r²SCAN run on orthorhombic CaPbO3 (Cmcm) finished: density = 7.36 g/cm³, ΔE vs. competing phases = 31 meV/atom, E_coh = 4.62 eV atom⁻¹
r2SCAN+D4 run on orthorhombic Nb2NF7 (Ima2) finished: average volume per atom = 14.7 Å³/atom
r²SCAN run on LiLa3O (Pm-3m), no spin finished: average volume per atom = 26.6 Å³/atom
r²SCAN run on Mg2ZnIn (Fm-3m) finished: density = 4.72 g/cm³, ΔE vs. competing phases = 84 meV/atom, E_coh = 1.88 eV atom⁻¹, electronic DOS g(EF) = 0.32 per eV per atom
r2SCAN+rVV10 with independent particles and r2SCAN+rVV10's gap, where absorption reaches 1 per μm run on cubic antiperovskite Na3OBr finished: E(α = 1 μm⁻¹) = 2.63 eV
a calculation of effective masses (r2SCAN on HSE06's structure, without spin-orbit coupling) run on scheelite-type YAsO4 (I4_1/a) finished: mean hole effective mass mh* = 3.75 m_e, electron density-of-states effective mass = 0.55 m_e, electron effective mass in the lightest direction = 0.52 m_e, heaviest principal electron mass = 0.61 m_e, splitting between the lowest and next conduction bands at the conduction band minimum = 1.35 eV, density of states effective mass of holes mdh = 8.00 m_e
r2SCAN+rVV10 run on tetragonal KFe2As2 (I4/mmm) finished: magnetic moment per atom = 0.00 μB/atom
HSE06 run on LiPHF5 (P-1) finished: computed min. direct gap = 9.94 eV
r²SCAN run on cubic perovskite CsGeBr3 finished: formation energy per atom = -1.22 eV atom⁻¹
r²SCAN run on cubic TlAlO2 (Fd-3m) finished: high-frequency relative permittivity = 4.87, frequency of the lowest Γ-point optical mode = -169 1/cm, maximum zone-center phonon frequency with LO-TO splitting = 984 1/cm
r²SCAN run on monoclinic Mg(ClO2)2 (C2) finished: average volume per atom = 15.4 Å³/atom
GLLB-SC run on triclinic Cu2ZrCl6 (P-1) finished: electronic band gap (DFT, GLLB-SC) = 3.44 eV
r²SCAN run on K2CoInH6 (Fm-3m) finished: electron density-of-states effective mass = 6.19 m_e, electron effective mass in the lightest direction = 0.43 m_e, heaviest principal electron mass = 0.43 m_e, splitting between the lowest and next conduction bands at the conduction band minimum = 0.79 eV, density of states effective mass of holes mdh = 0.59 m_e, hole effective mass in the lightest direction = 0.20 m_e
r²SCAN run on monoclinic Hf5Tc2Ni3Sb5 (C2) finished: computed band gap Eg = 0.00 eV
r²SCAN run on tetragonal Tl2MgBr4 (I4/mmm) finished: ion-clamped dielectric constant (r²SCAN) = 4.00
PET-OMAD run on tetragonal NbSiAs (P4/nmm) finished: isochoric thermal pressure coefficient γV (ML potential, 300 K) = 4.27 MPa/K
HSE06 run on CsZnPO4 (Pna21) finished: average volume per atom = 17.1 Å³/atom; vs experiment: volume = 16.83 Å³/atom (diffraction)
HSE06 run on KNi2S3 (P-3m1) finished: computed band gap Eg = 1.26 eV
HSE06 run on trigonal Li2Mg2O3 (P-3m1) finished: formation energy per atom = -2.22 eV atom⁻¹
r²SCAN run on hexagonal In2Sb(PO4)3 (P6_3) finished: density = 4.34 g/cm³, ΔE vs. competing phases = 1 meV/atom, E_coh = 5.04 eV atom⁻¹
r2SCAN, averaged at 300 K run on monoclinic BaGa2Ge2O8 (C2/c) finished: mean hole effective mass mh* = 27.91 m_e
r2SCAN+D3 run on tetragonal BiOCl finished: average volume per atom = 18.6 Å³/atom; vs experiment: volume = 18.49 Å³/atom (293 K, diffraction)
r²SCAN run on rhombohedral Cs2Bi2ZrO6 (R-3) finished: computed min. direct gap = 3.69 eV
r²SCAN run on rhombohedral HfZr3Fe8 (R3m) finished: maximum atomic magnetic moment μ_max = 2.51 Bohr magnetons, saturation magnetic polarisation Js = 0.94 T, Fermi-level spin polarization magnitude = 2 %, lowest energy among non-FM spin configurations, referenced to FM = 78 meV per magnetic atom